{"compound": "As3CsPt10", "space_group": "Amm2", "method": "r²SCAN", "resistivity at 300 K [μΩ cm]": 45.8}
{"compound": "BeTe", "space_group": "P63mc", "method": "r²SCAN", "electronic permittivity by r2SCAN": 6.88, "lab value": "BeTe (zinc blende, F-43m): electronic permittivity = 7 (298 K, infrared reflection)"}
{"compound": "SrWO4", "space_group": "I41/amd", "method": "r²SCAN", "bulk modulus [GPa]": 68, "lab value": "SrWO4 (scheelite, I41/a): bulk modulus = 63 GPa (powder, ADXRD in diamond-anvil cell)"}
{"compound": "Al5O3N3", "space_group": "Pmm2", "method": "r²SCAN", "net magnetic moment [μB per atom]": 0.00}
{"compound": "TlScTe2", "space_group": "R-3m", "method": "r²SCAN+rVV10", "formation energy [eV per atom]": -1.08}
{"compound": "Na4OPd2", "space_group": "Pmma", "method": "r²SCAN", "formation energy [eV per atom]": -0.49}
{"compound": "NiO3Sr", "space_group": "C2/c", "method": "r²SCAN+U+rVV10", "density [g/cm³]": 5.68, "energy above competing phases [meV/atom]": 45}
{"compound": "In3La6Li3Se16Zn", "space_group": "R3c", "method": "r²SCANh", "formation energy [eV per atom]": -1.72}